DFT results

YSr₂O₃ in P3̄m1 (ordered P3̄m1 structure with 17% unlike-atom pairs) was studied in GGA-PBEsol, where its density of states within about 0.4 eV of the Fermi level equals 0.197 states/eV per atom, its shear modulus (Hill average) equals 68.73 GPa, its Young's modulus (Hill average) equals 170.9 GPa, its elastic constant C11 equals 195.1 GPa, its elastic constant C12 equals 64.39 GPa and its elastic constant C13 equals 69.17 GPa.

VMnSe₃ in P2₁/m (+2.25% biaxial strain parallel to (001)) was studied in PBEsol+DMFT, where its largest lasting moment of a d shell in the paramagnet equals 3.824 μB and its largest instantaneous moment of a d shell equals 3.956 μB.

Within HSE06@PBE, Ba2YNbO6 in Fm-3m (+1% uniaxial strain along [111]) is found to have a calculated smallest direct gap of 4.872 eV. Measurements on unstrained Ba2YNbO6 (Fm-3m) find a band gap of 3.8 eV (powder, diffuse reflectance).

Within GGA-PBEsol, LaMn7O12 in Im-3 (at 2 GPa) is found to have a volume of 10 Å³/atom.

InHg₂CuS₄ in Cm (-2.4% biaxial strain parallel to (100)) was studied in r²SCAN, where its lattice constant a equals 15.25 Å, its lattice constant b equals 3.942 Å, its lattice constant c equals 6.792 Å, its density equals 6.422 g/cm³, its mean distance to the nearest neighbour equals 2.386 Å and its shortest distance from S to its first shell of neighbours equals 2.272 Å.

elemental sulfur in C2/c was studied in DFT-LDA, where its mean electron effective mass equals 0.30 m_e.

Within HSE, delafossite CuYO₂ in R3̄m (-1.2% biaxial strain parallel to (101̄0)) is found to have a calculated band gap of 3.9 eV. In the lab, unstrained CuYO2 (phase not stated) shows an optical gap of 3.5 eV.

Within PET-OMat-S (machine-learned potential), Cr₁₀WRe in P1̄ is found to have a volume of 12 Å³/atom.

InNi₂ in Cmcm was studied in r²SCAN, where its formation energy equals 0.0 eV/atom.

Within rVV10, C4H5ClN2O4 in P21/c (at 4.5 GPa) is found to have a mean electron effective mass of 2.61 m_e.

Pd₆CoFe in P4/mmm was studied in rVV10, where its lowest optical phonon at the zone centre (negative if imaginary) equals 94.53 cm⁻¹.

Within DFT-LDA, sulfur(IV) oxide in P4₂/mnm (remark: doubtful: it includes the strain energy of another functional's geometry) is found to have a formation energy of -0.4 eV/atom.

Nb₅Se₂ in I4/mmm was studied in r2SCAN+D3(BJ) (remark: without LO-TO splitting), where its highest zone-center phonon frequency equals 237 cm-1.

Within r²SCAN, Cu₂BaP₂ in P4/nmm (+1.5% biaxial strain parallel to (001)) is found to have a density of states within about 0.2 eV of the Fermi level of 0.396 states/eV per atom and a mean in-plane stress, positive in tension of 2.130 GPa.

W₂NbS₂Se₄ in P3m1 was studied in rev-vdW-DF2, where its density of states within about 0.2 eV of the Fermi level equals 0.382 states/eV per atom.

Within r²SCAN, Cu₂SiSeS₂ in Cc is found to have a hole mass (harmonic mean over directions) of 0.525 m_e, a shear modulus (Hill average) of 37.00 GPa, a Young's modulus (Hill average) of 96.66 GPa, a Poisson's ratio (Hill average) of 0.306 and a longitudinal speed of sound in a polycrystal of 5.433 km/s.

Within GGA-PBEsol, Zn₃Pd₂Ce in P6/mmm (in the CeFe₂Zn₃ lattice) is found to have a density of states within about 0.4 eV of the Fermi level of 1.649 states/eV per atom and a largest spin moment on one atom of 0.000 μB.

CrRu₂TaN₄ in R3m was studied in GGA-PBEsol, where its volume equals 10 Å³/atom.

niobium(IV) sulfide in C2/m was studied in r2SCAN+D3(BJ) (remark: doubtful: the cell's symmetry or starting geometry may have kept it from a lower structure), where its mean distance from the S site to its 3 nearest neighbours equals 2.471 Å.

Within GGA-PBEsol, neptunium monobismuthide in Fm3̄m is found to have a net magnetic moment of 2.0 μB/atom.

WCo12 in Im-3 was studied in PBEsol+SOC, where its density of states within about 0.4 eV of the Fermi level equals 1.284 states/eV per atom, its largest spin moment on one atom equals 1.407 μB and its largest orbital moment on one atom, in size equals 0.070 μB.

ordered Ge₀.₅Sn₀.₅S₀.₅Te₀.₅ in P2/m was studied in r²SCAN, where its volume equals 26 Å³/atom.

LaGeTeO6 in P312 was studied in MACE-MPA-0 (machine-learned potential), where its volume equals 14 Å³/atom.

Within r²SCAN, Al₄In₃AsSb₆ in R3m is found to have a volume of 31 Å³/atom.

Within GGA-PBEsol, Al₈Ti in I4/mmm is found to have a lowest optical phonon at the zone centre (negative if imaginary) of 131.0 cm⁻¹.

Within r²SCAN, Pd₁₁Mn in Immm (remark: not the ground state) is found to have a net magnetic moment of 0.7 μB/atom.

NbHf₂VO₈ in Cmm2 was studied in SCAN, where its net magnetic moment equals 0.2 μB/atom.

Zn₄TaSc in P6₃mc was studied in HISS (remark: without LO-TO splitting), where its highest zone-center phonon frequency equals 291 cm-1.

Cs3NaTe4 in Immm (+0.8% uniaxial strain along [001]) was studied in PET-OMAD-S (machine-learned potential), where its energy relative to the unstrained cell equals 0.224 meV/atom and its uniaxial stress, positive in tension equals 0.192 GPa.

FeSi-type chromium monogermanide (-2% biaxial strain parallel to (001)) was studied in rSCAN (remark: doubtful), where its volume equals 13 Å³/atom.

Within GGA-PBEsol, ordered Cu₂HgSi₀.₅Ge₀.₅S₂Se₂ in P1 (-0.8% biaxial strain parallel to (010)) (remark: doubtful: the gap is so narrow that the bands may be crossed or inverted) is found to have a calculated band gap of 0.0 eV.

ZnCu₂GeTe₄ in C2 was studied in r²SCAN, where its volume equals 27 Å³/atom.